Calculated properties

AgCd2AlTe4 (space group P1); DFT (PBEsol) (remark: doubtful: the gap is so narrow that the bands may be inverted); hole mass (harmonic mean over directions): 0.456 m_e
GaZnCuSb2 (space group Pmmm); DFT (LDA) (remark: doubtful); density of states at the Fermi level: 0.441 states/eV per atom
ordered MgGe0.5Si0.5O3 (space group Cc), +1.2% uniaxial strain along [010]; HSE06@PBE; calculated band gap: 5.5 eV
ZrVS2Se2 (space group P-3m1), +3% biaxial strain in the (0001) plane; PBE+D3(BJ); strain normal to the (0001) plane: -1.641 %
Zn2MgTe3 (space group Imm2), +3% biaxial strain in the (001) plane; DFT (PBE); volume: 32 Å³/atom
SnSi4C7 (space group P-6); DFT (LDA); calculated band gap: 0.2 eV
SnAg2Cu (space group Fm-3m); revTPSS; density of states within about 0.2 eV of the Fermi level: 0.218 states/eV per atom; mean Fermi velocity: 11.97 10⁵ m/s
SnS (stannous sulfide), atomically thin sheet, +3% biaxial strain in its plane; PET-OMat-S (machine-learned potential); energy relative to the unstrained cell: 9.805 meV/atom; mean in-plane stress, positive in tension: 1.088 N/m
ordered Ba0.5Sr0.5Ga4 (space group C2/m); PET-MAD-S 1.6 (machine-learned potential); volume: 22 Å³/atom
MnCoLuO4 (space group R3m); DFT (PBE); largest spin moment on one atom: 3.624 μB
W2Nb5TiC4 (space group Pm), +1.6% uniaxial strain along [001]; DFT (PBEsol); lattice constant a: 4.825 Å; lattice constant b: 3.043 Å; lattice constant c: 10.85 Å; density: 9.672 g/cm³; mean distance to the nearest neighbour: 2.136 Å; shortest distance from Nb to its first shell of neighbours: 2.151 Å
ordered RbTa0.5Nb0.5O3 (space group P4/mmm); DFT (r2SCAN) (remark: without LO-TO splitting); top optical phonon: 767 cm-1
LaY4P5 (space group R-3m); DFT (PBE); volume: 24 Å³/atom
Cu3SbSe4 (space group R3m), at 4.5 GPa; DFT (PBE); lattice constant a: 3.878 Å; lattice constant c: 40.39 Å; density: 5.949 g/cm³; mean distance to the nearest neighbour: 2.383 Å; shortest distance from Se to its first shell of neighbours: 2.308 Å; longest distance from Se to its first shell of neighbours: 2.382 Å; vs measured: Cu3SbSe4 (sphalerite) at ambient pressure: density 6 g/cm³ (experimental)
Se (space group P3121); PBE+D3; volume: 26 Å³/atom; vs measured: volume 27.10 Å³/atom (diffraction)
ordered In0.5Al0.5P0.5As0.5 (space group P3m1); DFT (PBE); calculated band gap: 0.6 eV
ordered Ga1.5Al0.5O3 (space group R32), on the lattice of In3AlO6; DFT (PBEsol); mean distance to the nearest neighbour: 2.056 Å; mean distance from the Ga site to its 6 nearest neighbours: 2.149 Å
SnI2 (stannous iodide), atomically thin sheet; DFT (PBEsol); mean distance to the nearest neighbour: 3.164 Å; height between the outermost atoms: 3.683 Å; lattice constant a: 4.456 Å; mean distance from the Sn site to its 6 nearest neighbours: 3.164 Å
LiIrAl2 (space group Fm-3m); DFT (PBE); energy of formation: -0.7 eV/atom
MnLiF3 (space group Pm-3m); PBE+U; largest spin moment on one atom: 4.681 μB
L12 Fe3Ga (space group Pm-3m), -1.5% uniaxial strain along [001]; DFT (PBEsol); volume: 12 Å³/atom; vs measured: unstrained Fe3Ga (Pm-3m): volume 12.45 Å³/atom (diffraction)
SnSi4C (space group Cm), -2.25% biaxial strain in the (010) plane; MACE-MPA-0 (machine-learned potential); volume: 19 Å³/atom
ZnCdMg4O6 (space group P-3m1), -1% uniaxial strain along [11-20]; DFT (PBEsol); mean electron mass: 0.37 m_e
NbTa2N3 (space group R32); SevenNet-l3i5 (machine-learned potential); lowest optical phonon at the zone centre (negative if imaginary): 152.3 cm⁻¹
ordered TiSi0.5Ge0.5 (space group Pmmm); DFT (r2SCAN) (remark: doubtful: it includes the strain energy of another functional's geometry); energy of formation: -0.5 eV/atom
fluorite calcium difluoride; DFT (PBE); volume: 14 Å³/atom; vs measured: volume 13.59 Å³/atom (diffraction)
wurtzite zinc monoxide, -1.2% uniaxial strain along [0001]; GW (G0W0@PBEsol); calculated band gap: 1.9 eV; vs measured: unstrained ZnO (wurtzite, P63mc): band gap 3.4 eV (300 K)
CuW (space group P4/mmm), -1% biaxial strain in the (001) plane; DFT (PBEsol) (remark: without LO-TO splitting); top optical phonon: 246 cm-1
MnFe5Se6 (space group P-3m1); DFT (r2SCAN) (remark: doubtful: it includes the strain energy of another functional's geometry); energy of formation: 0.1 eV/atom
ordered Sn0.125Si0.875 (space group Amm2), +2% biaxial strain in the (001) plane, other dimensions held; DFT (r2SCAN); lowest optical phonon at the zone centre (negative if imaginary): 75.70 cm⁻¹
ScAlO3 (scandium orthoaluminate) (space group R32), R32 order with 88% unlike pairs; rigid-ion Morse (force field); bulk modulus: 237 GPa; vs measured: ScAlO3 (Pnma): bulk modulus 218 GPa (isothermal equation of state from diffraction to 5.2 GPa)
Hg6S5Te (space group P3m1); Stillinger-Weber (force field) (remark: without LO-TO splitting); top optical phonon: 345 cm-1